First-principles data

revPBE run on orthorhombic NbZr2CN2 (Immm), at the lattice parameters of HfZr2CN2 finished: computed band gap = 0.00 eV
DFT (PBE) run on tetragonal CsNaPb2Br6 (P4/mmm), at the lattice parameters of CsNaPb2I6 finished: computed band gap = 2.06 eV
GFN1-xTB (tight binding) run on monoclinic SnSi11 (Cm), -2.25% uniaxial deformation along [001] finished: computed band gap = 0.35 eV
LDA (VWN) run on hexagonal WS2 (P63/mmc), biaxial ε_∥ = +3%, (0001) plane finished: computed band gap = 0.61 eV; vs experimental value: unstrained WS2 (P63/mmc): band gap 1.35 eV (indirect, bulk)
HSE06@PBE run on cubic spinel CdIn2O4, biaxial ε_∥ = +2.4%, (001) plane finished: computed band gap = 2.15 eV
DFT (LDA) run on ZrPt2Se6 (P-3m1), +2.4% biaxial strain in the (0001) plane finished: computed band gap = 0.00 eV
hybrid DFT (HSE06) run on cubic Ba2SnTiO6 (Fm-3m) finished: computed band gap = 4.18 eV
HSE06+D3(BJ) run on Cd2Zn2S3Se (P3m1) finished: computed band gap = 1.86 eV
DFT (r2SCAN) run on tetragonal YbTiWO6 (P4mm) (remark: doubtful: so small a gap may close between the k-points; 4f levels left out) finished: computed band gap = 0.06 eV
PW91 run on Ti2InN (P63/mmc), at 3 GPa finished: computed band gap = 0.00 eV; vs experimental value: Ti2InN (Cr2AlC type, P63/mmc) at ambient pressure: band gap 0 eV (a metal, no gap)
hybrid DFT (HSE06) run on SnPt2S6 (P-3m1) finished: computed band gap = 0.88 eV
mBJ run on trigonal HgZnSeTe (P3m1) finished: computed band gap = 0.52 eV
DFT (PBE) run on trigonal Zr2Sn2S7Se (P3m1), at p = 1 GPa finished: computed band gap = 0.31 eV
PBE+D3 run on CuAu-ordered Ga2PAs (P-4m2), -1.6% biaxial strain in the (001) plane finished: computed band gap = 0.92 eV; vs experimental value: unstrained Ga2PAs (alloy, F-43m): band gap 2.0 eV (300 K)
hybrid DFT (HSE06) run on hexagonal MnNBr (P-6m2), at the lattice parameters of ReNBr finished: computed band gap = 0.00 eV
PBE+D3 run on rhombohedral AgInTe2 (R-3m) finished: computed band gap = 0.00 eV; vs experimental value: AgInTe2 (I-42d): band gap 1.0 eV (bulk)
DFT (PBEsol) run on Y6ScInN8 (C2/m), +2.4% uniaxial strain along [001] finished: computed band gap = 0.40 eV
GW (G0W0@PBE) run on wurtzite ZnO (P63mc), applied [11-20]–[0001] shear of +4.5% finished: computed band gap = 2.05 eV; vs experimental value: unstrained ZnO (wurtzite, P63mc): band gap 3.2 eV
PBE0@PBE run on tetragonal LaYAl2O6 (I-42m), biaxial ε_∥ = +2%, (100) plane finished: computed band gap = 5.98 eV
PBE+D4 run on Ag6NBr3 (Fm-3m) finished: computed band gap = 0.00 eV
r²SCANh run on tetragonal perovskite PbTiO3, +4.5% uniaxial deformation along [110] finished: computed band gap = 2.64 eV
DFT (PBEsol) run on orthorhombic HfGe2NbO8 (Pmm2) finished: computed band gap = 0.00 eV
mBJ run on monoclinic Pb4SSeTe2 (Pm) finished: computed band gap = 0.61 eV
WC+SOC run on hexagonal GaSe (P63/mmc), biaxial ε_∥ = +3%, (11-20) plane finished: computed band gap = 0.00 eV; vs experimental value: unstrained GaSe (phase not stated): band gap 2.05 eV (298 K)